Simulation summary

AgTeO3 in P21/m / r²SCAN+rVV10 / shear modulus: 40 GPa / modulus of elasticity in tension: 105 GPa
ZnSrB2O5 in C2, #5 / derived from HSE06, and from the study of doping limits (r²SCAN, against HSE06's band edges) / width of the Fermi-level window between the doping limits: 2.92 eV
TiVSiC in P-3m1 / DFT (r2SCAN) / formation energy per atom: -0.72 eV per atom
MnP-type NiSi in Pnma / DFT (PBEsol) / volume: 11.8 Å³/atom [lab value: volume = 12.15 Å³/atom (diffraction)]